Q: What does SevenNet-0 (machine-learned potential) give for FeAlGe in I4mm (remark: without LO-TO splitting)?
A: The maximum zone-center phonon frequency (no LO-TO splitting) is 328 cm⁻¹.

Task: estimate the rev-vdW-DF2 result for Ge3SnC6 in R3m.
Answer: E_form 0.79 eV atom⁻¹

Task: estimate the r2SCAN meta-GGA result for Mg3S2Te in P-3m1 (-3% uniaxial strain along [11-20]).
Answer: average volume per atom 19.9 Å³ per atom

Task: estimate the vdW-DF-C09 result for Ba2GaTaO6 in Fm-3m.
Answer: average volume per atom 13.1 Å³ per atom

Task: estimate the LDA+SOC result for CsKCa2P2 in P4mm.
Answer: incompressibility 28 GPa

Q: What does MACE-MPA-0 (machine-learned potential) give for Ba2Lu2O5 in C2/m (remark: without LO-TO splitting)?
A: The maximum zone-center phonon frequency (no LO-TO splitting) is 569 cm⁻¹.

Q: What does mBEEF give for MgHf2Ni4Al in P-3m1 (+1% (10-10) biaxial strain)?
A: The average DOS within approximately ±0.2 eV of the Fermi level is 0.594 states/eV per atom.

Task: estimate the HSE06 hybrid DFT result for 3R-LaCuO2 (+1.5% (11-20) biaxial strain).
Answer: computed min. direct gap 4.006 eV, strain-induced change in total energy 4.986 meV per atom and mean in-plane stress (negative in compression) 2.911 GPa

Q: What does r2SCAN meta-GGA give for Sc6RuSe2 in P-62m (at 12 gigapascals)?
A: The average volume per atom is 17.9 Å³ per atom.

Task: estimate the HSE06 hybrid DFT result for ZrGeSi2O8 in Pm (remark: doubtful: it includes the strain energy of another functional's geometry).
Answer: E_form -2.59 eV atom⁻¹

Q: What does HSE12 give for RbSrSb in P63/mmc?
A: The computed Eg is 1.28 eV.

Task: estimate the DFT-LDA result for Ru3CoAl4 in I4/mmm (+0.5% (110) biaxial strain).
Answer: average volume per atom 12.6 Å³ per atom

Q: What does DFT-LDA give for SnTaSTe3 in P3m1 (remark: doubtful: it includes the strain energy of another functional's geometry)?
A: The E_form is -0.27 eV atom⁻¹.

Task: estimate the rVV10 result for C16H12O2S9 in P-1 (remark: doubtful).
Answer: harmonic mean of the directional hole effective masses 3.708 mₑ

Task: estimate the r2SCAN meta-GGA result for LaCoGa5 in P4/mmm.
Answer: average volume per atom 18.4 Å³ per atom

Task: estimate the DFT (PBEsol) result for Na6CdSn2 in C2/m (at 4 gigapascals).
Answer: average volume per atom 24.1 Å³ per atom

Q: What does DFT-LDA give for Cu5Ni in P4/mmm?
A: The computed Eg is 0.00 eV.

Task: estimate the rVV10 result for P4SO6 in P21/c.
Answer: computed min. direct gap 3.333 eV

Task: estimate the DFT (PBEsol) result for Ni7GaAs2 in I4/mmm.
Answer: average volume per atom 12.2 Å³ per atom

Task: estimate the SCAN+rVV10 result for Ti5In4 in I4/mmm (remark: doubtful: it includes the strain energy of another functional's geometry).
Answer: E_form -0.23 eV atom⁻¹

Q: What does HSE06 hybrid DFT give for cubic TiS2 in Fd-3m (-2.4% uniaxial strain along [001])?
A: The computed min. direct gap is 0.179 eV.

In experiments on InS (β, orthorhombic), the smallest direct gap is 2.58 eV.
Task: estimate the HSE06+D3 result for InS (indium monosulfide) in P-3m1.
Answer: computed min. direct gap 1.677 eV, G_Hill 13.76 GPa, Hill Young's modulus EH 34.68 GPa, single-crystal elastic constant C11 83.76 GPa, single-crystal elastic constant C12 27.02 GPa and single-crystal elastic constant C13 8.37 GPa

Q: What does DFT (PBEsol) give for HfTiO4 (hafnium titanate) in P-421m (+0.5% (001) biaxial strain)?
A: The computed min. direct gap is 2.445 eV.

Q: What does N12-SX give for BaPd2S4 in P21/m?
A: The computed min. direct gap is 2.279 eV.

Task: estimate the LAK result for Cr2Ni2C in R-3m (remark: doubtful: it includes the strain energy of another functional's geometry).
Answer: E_form 0.43 eV atom⁻¹

In experiments on unstrained Ta2Si (I4/mcm), the band gap is 0 eV (metallic, no gap).
Q: What does HSE06 hybrid DFT give for Ta2Si in I4/mcm (+2.4% uniaxial strain along [110])?
A: The computed Eg is 0.00 eV.

Task: estimate the MVS result for Cu3AsSe4 in P-43m.
Answer: average DOS within approximately ±0.2 eV of the Fermi level 0.301 states/eV per atom

As measured, CO2 (alpha-CO2 (cubic), Pa-3) has a highest zone-centre phonon of 2344 cm⁻¹ (film, 65 K, infrared transmission spectroscopy).
Task: estimate the HSE06+D3 result for CO2 (carbon dioxide) in P42/mnm (at 2 gigapascals) (remark: without LO-TO splitting).
Answer: maximum zone-center phonon frequency (no LO-TO splitting) 2436 cm⁻¹

Task: estimate the HSE06+D3 result for MgGa2SnO6 in P-3m1.
Answer: average volume per atom 11.8 Å³ per atom

Q: What does r2SCAN meta-GGA give for Sr2Rh2GeSi in P4mm (-3% (001) biaxial strain)?
A: The εzz (z normal to the (001) plane) is 3.532 %.

Q: What does r2SCAN+D3(BJ) give for CBr4 (carbon tetrabromide) in Cmc21?
A: The electron band mass is 1.90 mₑ.

Task: estimate the DFT (PBEsol) result for Hf4TiN4 in I4/m.
Answer: average DOS within approximately ±0.2 eV of the Fermi level 0.464 states/eV per atom